DFT results

Formula & Space group & Case & Theory & Result & observed \\
\hline
FePO4 & I41md, #109 & - & r²SCAN+U & maximum atomic magnetic moment μ_max 3.95 Bohr magnetons; saturation magnetic polarisation J_s 0.00 T; ferromagnetic stabilization energy relative to the lowest competing magnetic order -68.9 meV per magnetic atom & FePO4 (Pnma): ordered moment = 4.15 μB (for Fe, at 2 K, by neutron diffraction, on a powder) \\
Bi & P63mc, #186 & - & r²SCAN+rVV10 & formation energy 0.03 eV atom⁻¹ & - \\
ScMo2N3 & Cm, #8 & - & DFT-r2SCAN & theoretical energy gap 0.56 eV & - \\
Nb2V4InSn & Pmmn & - & DFT-r2SCAN & maximum atomic magnetic moment μ_max 1.84 Bohr magnetons; saturation magnetic polarisation J_s 0.00 T; magnitude of the spin polarisation P at the Fermi energy 0.00 %; ferromagnetic stabilization energy relative to the lowest competing magnetic order -149 meV per magnetic atom & - \\
CuAlW2N4 & Pnnm, #58 & - & DFT-r2SCAN & magnetic moment per atom 0.00 μB/atom & - \\
Cu3(AsO4)2 & P-1, #2 & - & r²SCAN+U & density 5.08 g cm⁻³; energy above the lowest-energy combination of other phases -18 meV/atom & Cu3(AsO4)2 (lammerite, P21/c): density = 5.18 g/cm³ \\
YMgFeCoGe2 & P-4m2 & - & DFT-r2SCAN & density 5.88 g cm⁻³; energy above the lowest-energy combination of other phases 130 meV/atom; crystal binding energy relative to isolated atoms 4.21 eV atom⁻¹; density of states at the Fermi energy 0.37 per eV per atom & - \\
Cu2MnTiO6 & P1, #1 & - & r²SCAN+U & magnetic moment per atom 0.50 μB/atom & - \\
Sc2Ni2Si3 & Cmcm, #63 & spin-unpolarized & DFT-r2SCAN & density 4.72 g cm⁻³; crystal binding energy relative to isolated atoms 5.31 eV atom⁻¹; density of states at the Fermi energy 0.429 per eV per atom & - \\
Fe2W2O9 & C2/c, #15 & - & r²SCAN+U & spin-spiral stabilization energy relative to the most stable collinear configuration 0.0 meV per magnetic atom; canting angle from collinear alignment of the spin spiral's closest spins that rotate relative to each other 0.00 °; magnitude of the spin-spiral wave vector q 0 ° per nm & - \\
CuHfO3 & P21, #4 & - & DFT-r2SCAN & density 8.31 g cm⁻³; energy above the lowest-energy combination of other phases 56 meV/atom; crystal binding energy relative to isolated atoms 6.29 eV atom⁻¹ & - \\
Hg2SnS4 & P-42m, #111 & - & r²SCAN+rVV10 & average volume per atom 25.6 Å³ per atom & - \\
LiSiBO4 & R3, #146 & - & evGW0 from r²SCAN & lowest direct quasiparticle bandgap at the evGW₀ level 10.29 eV & - \\
Y2CoVN4 & C2/m, #12 & - & DFT-HSE06 & formation energy -1.21 eV atom⁻¹ & - \\
Cu2CdGeTeSe3 & Cm, #8 & - & r²SCAN+rVV10 & magnetic moment per atom 0.00 μB/atom & - \\
La2Cu2O5 & P42/m, #84 & - & r²SCAN+U & bulk modulus B 139 GPa & - \\